DFT results

SevenNet-l3i5 (machine-learned potential) gives MoKS₂ [P1̄] (uniaxially strained by +2% along [100]) a volume per atom of 20 Å³ per atom.

HSE06@PBE gives ordered Hf₀.₂₅Zr₀.₇₅O₂ [P4̄m2] a computed minimum vertical band gap of 6.187 eV.

MACE-MPA-0 (machine-learned potential) predicts that RuNa₄O₄ [I4/m] has a volume per atom of 14 Å³ per atom.

PBE+U predicts that Fe₁₁AgO₁₇ [Cm] has a magnetic moment of 0.2 μ_B/atom.

PBEsol predicts that GaInAsSb [R3m] has a softest optical mode frequency at q = 0 (negative if unstable) of 41.58 1/cm.

PET-OMAD-S (machine-learned potential) gives Al₄AsPN₂ [P4̄2m] a formation energy per atom of -0.7 eV per atom.

PBE predicts that RbCsPtI6 [F-43m] has an average electron effective mass of 0.32 mₑ.

In the lab, NaNO2 (Imm2) shows an optical gap of 3.22 eV (77 K, optical absorption onset). PBE gives ferroelectric sodium nitrite a computed energy band gap of 2.5 eV.

PW91 gives V₂NbTaO₁₀ [Amm2] (under biaxial strain of +1% in the (001) plane) an E_strained − E_unstrained of 1.711 meV atom⁻¹ and a mean biaxial stress (tension positive) of 1.702 GPa.

LDA gives Pb2ScTaO6 [P4/mmm] a softest optical mode frequency at q = 0 (negative if unstable) of -113.8 1/cm.

r2SCAN predicts that InBiS2 [P3m1] (on the lattice of AuBiS2) has a near-Fermi-level density of states (DOS, window half-width ≈ 0.2 eV) of 0.221 states/eV per atom and an avg. Fermi velocity vF of 2.726 10⁵ m/s.

GW (G0W0@PBEsol) predicts that ordered Sn₀.₇₅Si₀.₂₅C [P4̄3m] has a computed minimum vertical band gap of 2.249 eV.

PW91 predicts that GeHf₂C₂Sn [P3m1] has a near-Fermi-level density of states (DOS, window half-width ≈ 0.2 eV) of 0.329 states/eV per atom.

PBE gives BiFe2AlO6 [R3] an average electron effective mass of 1.73 mₑ.

HSE06@PBE predicts that pyrochlore cadmium pyrotantalate (under biaxial strain of -1.5% in the (001) plane) has a computed minimum vertical band gap of 4.125 eV.

PET-OMat-S (machine-learned potential) predicts that SnPbGe2Si16 [Pm] (+3% biaxial strain in the (001) plane) has a volume per atom of 23 Å³ per atom.

HSE03 gives WMo3S8 [Cm] a computed energy band gap of 1.2 eV.

vdW-DF-cx gives ordered WS₁.₂₅Se₀.₇₅ [P3m1] a computed energy band gap of 0.7 eV.

PBE+U gives K2CoGaF7 [Imma] a computed Eg sampled on the k-grid (possibly larger than the full-zone gap, set to 0 when less than 0.1 eV) of 3.40 eV.

PET-OMAD-S (machine-learned potential) predicts that Zr3Nb3C4 [P3m1] has a softest optical mode frequency at q = 0 (negative if unstable) of -42.32 1/cm.

WC gives InAu₂Zr₂ [P4/mbm] (remark: doubtful: it includes the strain energy of another functional's geometry) a formation energy per atom of -0.5 eV per atom.

PBEsol predicts that WMn₃P₂As₂ [Pm] (under biaxial strain of +2.4% in the (001) plane) has an a-axis lattice constant of 5.645 Å, a lattice parameter b of 3.314 Å, a length of lattice vector c of 5.890 Å, a calculated density of 8.445 g/cc, an average nearest-neighbor distance of 2.352 Å and a shortest center-to-vertex distance in the As coordination polyhedron of 2.339 Å.

Measurements on Al2Sr (Fd-3m) find a = 8.325 Å. Measurements on Al2Sr (orthorhombic, Imma) find a density of 3.12 g/cm³. PBE gives MgCu2-type Al₂Sr a calculated density of 3.300 g/cc, an average nearest-neighbor distance of 3.100 Å, an a-axis lattice constant of 8.291 Å and a ⟨d⟩ from the Al site to its 6 NNs of 2.931 Å.

PBEsol gives Mo₃WTa₃ [R3m] (under biaxial strain of -2.25% in the (0001) plane) an a-axis lattice constant of 4.400 Å, a length of lattice vector c of 19.99 Å, a calculated density of 15.08 g/cc, an average nearest-neighbor distance of 2.694 Å, a shortest center-to-vertex distance in the Mo coordination polyhedron of 2.684 Å and a largest Mo–ligand distance in the first coordination shell of 2.842 Å.